## La$_2$Si$_3$ (space group Imm2)
HISS+SOC results
atomic volume: 24.9 A^3/atom

## BaZnSi (space group P-6m2)
SG4 results
atomic volume: 25.6 A^3/atom
observed: BaZnSi (P63/mmc): volume = 26.90 Å³/atom (diffraction)